Computed values

At the revPBE level, the 2H-Ag (10$\bar{1}$0) surface (4.9 Å film) shows a work function φ of 4.16 eV. Measurements on Ag (phase not stated) find a work function of 4.26 eV (relatively uncertain value, photoemission).
At the BLYP+D3 level, Pb replacing In in a sheet of GaInSSe (1 in 9) (remark: doubtful) shows a work function φ of 4.66 eV.
At the revPBE level, the (110) surface of NiCuAl2 [P4/mmm] (6.2 Å film) shows a work function φ of 4.55 eV.
According to r²SCAN, the AgCu$_2$Sn (010) surface [P2$_1$/m] (8.7 Å film) has a work function φ of 4.59 eV.
According to GGA-PBE, the MnP-type NiSi (001) surface (8.3 Å film) has a work function φ of 4.31 eV. In the lab, NiSi (Pnma) shows a work function of 4.82 eV.
According to GGA-PBE, the ordered PdGe$_{0.5}$Si$_{0.5}$ (010) surface [Pmc2$_1$] (6.2 Å film) has a work function φ of 4.13 eV.
At the r²SCAN level, the Co$_3$Fe (111) surface [Pm$\bar{3}$m] (8.0 Å film) shows a work function φ of 5.16 eV.
According to GGA-PBE, the SSiZr (100) surface [P4/nmm] (5.3 Å film) has a work function φ of 4.52 eV.
According to r²SCAN, the C40 Ge$_2$Ta (0001) surface (11.2 Å film) has a work function φ of 4.37 eV.
At the GGA-PBE level, the AlNi (10$\bar{1}$0) surface [R$\bar{3}$m] (6.3 Å film) shows a work function φ of 4.32 eV. When AlNi (Pm-3m) is measured, the work function is 4.8 eV (single crystal, (110) face).
At the r²SCAN level, a slab cut parallel to the (100) plane of TaW (about 10 Å thick, with Mo for the outermost Ta) shows a work function φ of 3.95 eV.
According to r²SCAN, the MoSi$_6$W$_2$ (001) surface [C222] (6.6 Å film) has a work function φ of 4.16 eV.
According to r²SCAN, the (010) surface of IrMoO5 [Amm2] (7.9 Å film) has a work function φ of 5.34 eV.
At the GGA-PBE level, the NbP (110) surface [I4$_1$md] (10.6 Å film) shows a work function φ of 3.85 eV.
According to r²SCAN, the δ′-Al$_3$Li (111) surface [Pm$\bar{3}$m] (16.3 Å film) has a work function φ of 3.91 eV.
At the GGA-PBE level, the CuInNi (11$\bar{2}$0) surface [P3m1] (8.4 Å film) shows a work function φ of 4.28 eV.
According to GGA-PBEsol, the AlCu$_2$Ni (11$\bar{2}$0) surface [R$\bar{3}$m] (7.8 Å film) has a work function φ of 4.49 eV.
At the GGA-PBE level, the (010) surface of Fe3Co [Cmmm] (4.0 Å film) shows a work function φ of 4.74 eV.
At the GGA-PBEsol level, the Co$_2$Fe (11$\bar{2}$0) surface [P$\bar{6}$m2] (4.9 Å film) shows a work function φ of 4.39 eV.
According to GGA-PBEsol, the Ge$_2$NiPd (100) surface [Pmn2$_1$] (3.5 Å film) has a work function φ of 4.87 eV.
At the LDA level, the Ru$_2$ScTa (110) surface [Fm$\bar{3}$m] (11.1 Å film) shows a work function φ of 4.06 eV.
According to GGA-PBE, the PtSb$_2$ (10$\bar{1}$0) surface [P$\bar{3}$m1] (6.9 Å film) has a work function φ of 4.49 eV.
At the GGA-PBE level, the AgGe$_2$MgNi$_2$ (100) surface [Pmn2$_1$] (8.1 Å film) shows a work function φ of 4.39 eV.
At the GGA-PBEsol level, Mn substituting for Bi in a sheet of BiSbTe3 (1 in 4) (remark: doubtful) shows a work function φ of 4.55 eV.
At the GGA-PBE level, the (010) surface of Na2CoRuO4 [C2/m] (6.1 Å film) shows a work function φ of 3.43 eV.
At the GGA-PBE level, the Al$_3$Cu$_2$ (10$\bar{1}$0) surface [P$\bar{3}$m1] (10.8 Å film) shows a work function φ of 4.54 eV.
According to GGA-PBEsol, a slab cut parallel to the (110) plane of W (about 13 Å thick, with Co for the outermost W) has a work function φ of 4.34 eV.
At the GGA-PBEsol level, the FOTi (0001) surface [R$\bar{3}$m] (5.8 Å film) shows a work function φ of 4.00 eV.
According to GGA-PBE, the LiNiP (100) surface [P4/nmm] (3.7 Å film) has a work function φ of 4.28 eV.
At the GGA-PBEsol level, the CoMn (11$\bar{2}$0) surface [P$\bar{6}$m2] (4.9 Å film) (remark: doubtful) shows a work function φ of 4.56 eV.
At the GGA-PBEsol level, the (110) surface of tetragonal WSi2 [I4/mmm] (11.3 Å film) shows a work function φ of 4.39 eV. Experiment gives WSi2 (I4/mmm) a work function of 4.62 eV.
At the GGA-PBEsol level, the (001) surface of TiAl [C2/m] (17.3 Å film) shows a work function φ of 3.85 eV.